First-principles data

Q: What does r2SCAN give for TiZnF6 [Fm-3m]?
A: The formation energy per atom is -3.3 eV/atom.

Q: What does r2SCAN give for Rb2KScF6 [I4/m] (remark: without LO-TO splitting)?
A: The top zone-centre optical mode is 507 cm⁻¹.
Experiment gives it a highest zone-centre phonon of 506 cm⁻¹ (Raman scattering).

Q: What does G0W0@r2SCAN (with r2SCAN's spin-orbit coupling added) give for SbSI [C2/m]?
A: The theoretical spin-orbit-corrected G0W0 minimum direct gap is 2.09 eV and the theoretical E_g,dir − E_g (G0W0+SOC) is 0.11 eV.

Q: What does r2SCAN+rVV10 give for Tl3OBr [Pmma]?
A: The larger of the average electron and hole effective masses is 0.40 m_0.

Q: What does r2SCAN give for Ta7Ti [I4/mmm] (wavelength: 633, thickness: 10)?
A: The lowest plasma energy E_p over electric-field directions is 5.09 eV, the power reflection coefficient at 633 nm is 57 %, the plasmonic figure of merit −ε′/ε″ at 633 nm is 0.74, the lightness L* is 69, the red–green coordinate a* is 13 and the color coordinate b* is -1.

Task: estimate the r2SCAN result for Tl4BS3Br [Cm].
Answer: magnetic moment per atom 0.0 μB per atom

Task: estimate the r2SCAN+rVV10 result for CdSb2Te4 [R-3m].
Answer: formation energy per atom -0.2 eV/atom

Task: estimate the r2SCAN+rVV10 result for In2MgTe4 [I-42m].
Answer: D_calc 5.17 g/cm^3, energy relative to the most stable decomposition products -7 meV atom⁻¹ and cohesive energy E_c 3.05 eV/atom
In the lab, In2MgTe4 (I-42m) shows a density of 5.39 g/cm³ (β-Cu2HgI4 type).

Task: estimate the HSE06 result for TiNbS6 [Cm].
Answer: theoretical energy band gap 0.6 eV

Q: What does r2SCAN give for Be2CuRu [P4/mmm]?
A: The V/N is 10 Å^3/atom.

Q: What does r2SCAN with independent particles and r2SCAN's gap, where absorption reaches 1 per μm give for Mg2FeH6 [Fm-3m]?
A: The E(α = 1 μm⁻¹) is 3.47 eV.

Task: estimate the phonons alone in PBEsol, at 300 K result for CrB-type AlHf.
Answer: electron MFP at 300 K 4.9 nm